First-principles data

Ag₃Au₃Sn₂ (R3̄m) by DFT (r2SCAN) (remark: doubtful: it includes the strain energy of another functional's geometry) → formation energy from the elements 0.01 eV atom⁻¹
tetragonal perovskite barium titanate by PET-OMAD-S (machine-learned potential) → atomic volume 12.7 Å^3/atom; vs measured: volume = 12.86 Å³/atom (diffraction)
PtMn₃ (Pm3̄m) by DFT-PBEsol (remark: not the ground state) → mean density of states in a window of roughly ±0.2 eV centred on E_F 1.249 states/eV per atom, mean Fermi velocity ⟨v_F⟩ 3.516 10⁵ m/s, spin polarization near E_F 16.25 %, maximum site-projected spin moment 0.649 μB; vs measured: ordered moment = 3 μB (cubic, for Mn, 77 K)
AuAlCl4 (C2/m), at 4 GPa by PBE+D3(BJ) (remark: doubtful) → harmonic mean of the directional hole effective masses 2.401 m_0
TaNbO₅ (P2/m), uniaxially strained by -1.5% along [010] by DFT-PBEsol → elastic strain energy 1.960 meV per atom, applied uniaxial stress (σ > 0 for tension) -1.905 GPa
CSi₃ (P4̄m2) by GFN1-xTB (tight binding) → arithmetic mean of the Voigt and Reuss shear moduli 67.47 GPa, VRH Young's modulus 172.4 GPa, elastic stiffness constant C11 222.3 GPa, elastic stiffness constant C12 72.98 GPa, elastic stiffness constant C13 94.70 GPa, elastic stiffness constant C33 192.5 GPa
InGa₅N₆ (Cm), (001) plane strained biaxially by +4.5%, remaining dimensions unchanged by DFT-PBEsol → calculated band gap E_g 0.74 eV
Bi₂CrMnO₆ (C2/c) by PBE+U → magnetization M 0.70 μB per atom